When a Se_Ge center in rutile GeO2 (1 in 16) is calculated with HSE06 hybrid DFT, the calculated widest DOS gap near the Fermi level E_F is 2.998 eV and the calculated ε(lowest unoccupied) − ε(highest occupied) is 2.998 eV. Measurements on undoped GeO2 (rutile, P42/mnm) find a band gap of 4.68 eV (10 K, optical absorption).

We ran DFT (PBEsol) on a C_N center (site 3 of 4) in monoclinic YInGa4N6 in Cm (16.7% C) (remark: doubtful) and found that its calculated widest DOS gap near the Fermi level E_F is 1.283 eV.